1. Mg2SeBr2 in C2/m: HSE06+D3(BJ) theoretical band gap 3.95 eV
2. Pt₄Ag(101̄1) surface in R3̄m, 4.8 Å thick film: DFT (PBEsol) theoretical band gap 0.00 eV
3. La₃Sb(1 1 1) surface in Pm3̄m, 8.5 Å thick film: DFT (r2SCAN) theoretical band gap 0.00 eV
4. GaTaO₄(1 1 0) surface in I4₁md, 11.6 Å thick film: DFT-LDA theoretical band gap 2.61 eV [measured: bulk GaTaO4 (P2/c): band gap = 4.61 eV (powder, diffuse reflectance)]
5. La3Ga2Ge4 in C2/m, (001) surface, 8.5 Å film: HISS theoretical band gap 0.00 eV
6. RhCo(1 1 0) surface in P4/mmm, 9.2 Å thick film: PBEsol+DMFT theoretical band gap 0.00 eV
7. Ni3AsS in Pmc21, (110) surface, 9.5 Å film: optB88-vdW theoretical band gap 0.00 eV
8. Sr₂MgRhO₆(1 0 0) surface in I4/m, 11.0 Å thick film: hybrid DFT (HSE06) (remark: not the ground state; doubtful) theoretical band gap 0.60 eV